## ordered NiGe<sub>0.25</sub>Si<sub>0.75</sub> [No. 26]
DFT (PBE) results
remark: doubtful: it includes the strain energy of another functional's geometry
formation energy per atom: -0.42 eV per atom

## VPb<sub>2</sub>NdO<sub>6</sub> [No. 15]
PBE+U results
cell length a: 10.19 Å
b-axis length: 5.690 Å
lattice constant c: 10.55 Å
conventional unit cell angle β: 107.6 °

## Cu<sub>3</sub>K<sub>3</sub>As<sub>2</sub> [No. 166], +3% biaxial strain in the (0001) plane, other dimensions held
DFT-LDA results
theoretical minimum vertical band gap: 1.278 eV

## CuNiPt<sub>2</sub> [No. 187]
DFT-LDA results
net magnetic moment μ: 0.27 μ_B/atom

## defect chalcopyrite In<sub>2</sub>ZnTe<sub>4</sub>, -1% biaxial strain in the (001) plane
DFT-LDA results
strain-induced change in total energy: 1.096 meV atom⁻¹
average of the two in-plane principal stresses (tension taken as positive): -0.547 GPa

## ZrGeN<sub>2</sub> [No. 166]
DFT (PBEsol) results
volume per atom: 12.6 A^3/atom

## LiNa<sub>2</sub>F<sub>3</sub> [No. 164], -1% biaxial strain in the (0001) plane
PBEsol+D3(BJ) results
remark: without LO-TO splitting
highest phonon wavenumber at q = 0 (without LO–TO splitting): 531 1/cm

## Ta<sub>2</sub>O<sub>5</sub> [No. 65], -3% uniaxial strain along [100]
DFT (PBE) results
d<sub>max</sub> from Ta to its first coordination shell: 2.265 Å
mean transverse strain ε<sub>trans</sub>: 0.933 %

## In<sub>2</sub>CdLi [No. 216]
revPBE results
volume per atom: 24.3 A^3/atom

## Hf<sub>2</sub>S<sub>2</sub>SeTe [No. 156], on the lattice of Mo2S2SeTe
r2SCAN meta-GGA results
density of states N(E) averaged over approximately E<sub>F</sub> ± 0.2 eV: 0.569 states/eV per atom

## antifluorite Na2Se [Fm-3m], -2% uniaxial strain along [001]
DFT (PBEsol) results
strain-induced change in total energy: 1.318 meV atom⁻¹
σ (uniaxial, tension positive): -0.777 GPa

## cubic ReO<sub>3</sub>
optB88-vdW results
volume per atom: 13.3 A^3/atom
experiment: volume 13.02 Å³/atom (diffraction)